We ran HSEsol on WPt4Ag3 (space group I4/mmm) and found that its theoretical band gap is 0.0 eV.
We ran PBEsol+DMFT on SnAlTi6C2 (space group Fm-3m, cubic) and found that its largest lasting moment of a d shell in the paramagnet is 0.154 μB, its largest instantaneous moment of a d shell is 1.614 μB and its mass enhancement of the quasiparticles is 1.214.
We ran WC on PbY2Si (space group Amm2, orthorhombic) (fixed Y2SiGe cell) and found that its theoretical band gap is 0.0 eV.
In the lab, URbO3 (Pm-3m) shows a formation enthalpy of -1521 kJ/mol (298.15 K, solution calorimetry). When URbO3 (space group Pm-3m, cubic) is calculated with r²SCAN, the energy of formation is -3.3 eV/atom.
When NbMo2Se2Te4 (space group P3m1) is calculated with rev-vdW-DF2, the energy of formation is -0.4 eV/atom.
We ran SCAN0 on Au2AgPSe4 (space group I-42m, tetragonal) and found that its theoretical smallest direct gap is 1.181 eV.
We ran r²SCAN on CrP (space group Cmcm, orthorhombic) and found that its density of states within about 0.2 eV of the Fermi level is 0.869 states/eV per atom and its mean Fermi velocity is 2.606 10⁵ m/s.
When VMgO3 (space group Cmcm, orthorhombic) ((100) in-plane biaxial strain of +1.6%) is calculated with TASK, the largest spin moment on one atom is 1.138 μB.
When V3Ru2 (space group P4/mmm) is calculated with EV93, the density of states within about 0.2 eV of the Fermi level is 1.104 states/eV per atom.
When LiAs3O8 (space group C2/m, monoclinic) ((001) in-plane biaxial strain of -1.5%) is calculated with r²SCAN, the longest distance from O to its first shell of neighbours is 1.841 Å and the strain normal to the (001) plane is 0.934 %.
We ran LDA on Te2Se (space group R3m, rhombohedral) ((0001) in-plane biaxial strain of -2.4%) and found that its theoretical smallest direct gap is 0.676 eV.
When C5FeS5 (space group C2/c, monoclinic) (pressurized to 6 GPa) is calculated with r²SCAN, the mean electron mass is 3.81 m_e.
When InAgAuCo (space group I-4m2, tetragonal) (pressurized to 6 GPa) is calculated with r2SCAN+rVV10 (remark: doubtful), the density of states within about 0.4 eV of the Fermi level is 0.379 states/eV per atom and the largest spin moment on one atom is 1.861 μB.
When B-Ta2O5 is calculated with r²SCAN, the mean electron mass is 1.98 m_e.
When C12H8AgN5O3 (space group C2) (at 1 GPa) is calculated with r2SCAN+D3(BJ), the mean electron mass is 2.17 m_e.
When RhZnSi2 (space group P4/nmm, tetragonal) (ε_[010] = +3%, uniaxial) is calculated with mBEEF, the density of states within about 0.2 eV of the Fermi level is 0.285 states/eV per atom.
We ran GGA-PBEsol on CoRu3Sc2 (space group R-3m, rhombohedral) (uniaxial [0001] strain of +2%, laterally clamped) and found that its density of states within about 0.2 eV of the Fermi level is 0.945 states/eV per atom, its spin polarisation near the Fermi level is -24.31 %, its largest spin moment on one atom is 0.540 μB, its magnetocrystalline anisotropy (positive for an easy axis) is 0.032 meV/atom, its magnetocrystalline anisotropy per volume (positive for an easy axis) is 0.327 MJ/m³ and its orbital moment of the most magnetic element is 0.064 μB.
We ran r²SCAN on rock-salt SnSe (space group Fm-3m) (+0.75% biaxial strain in the (111) plane) and found that its energy relative to the unstrained cell is 0.583 meV/atom and its mean in-plane stress, positive in tension is 0.581 GPa.
Measurements on LaGaO3 (Pnma) find a volume of 11.78 Å³/atom (diffraction). We ran MACE-MPA-0 (machine-learned potential) on LaGaO3 (space group Pm-3m) and found that its volume is 12 Å³/atom.
When Ni4Co5WMo2 (space group Pmm2, orthorhombic) is calculated with r²SCAN, the volume is 11 Å³/atom.
We ran GGA-PBEsol on AlInB2P4 (space group P3m1, trigonal) and found that its volume is 17 Å³/atom.
When TiInCu2NaSe4 (space group P-42m, tetragonal) (fixed Cu2AgInTiSe4 cell) is calculated with r²SCAN, the mean electron mass is 0.77 m_e.
We ran PBEsol+DMFT on RuPrBa2O6 (space group P4/mmm, tetragonal) (ε_[100] = +4.5%, uniaxial) and found that its largest lasting moment of a d shell in the paramagnet is 1.936 μB and its largest instantaneous moment of a d shell is 2.325 μB.
When Zr4Pd5In (space group P4/mmm) (+2% uniaxial strain along [110]) is calculated with HSE, the density of states within about 0.2 eV of the Fermi level is 0.659 states/eV per atom, the energy relative to the unstrained cell is 2.265 meV/atom and the uniaxial stress, positive in tension is 2.042 GPa.